1. LaMn₂Si₂ in I4/mmm: DFT-PBEsol DOS near EF (about ±0.2 eV) 0.586 states/eV per atom, spin polarization near EF -2.04 %, largest single-site spin moment (m_max) 1.756 Bohr magnetons [expt.: ordered moment 2.74 μB (for Mn, 4.2 K, neutron powder diffraction)]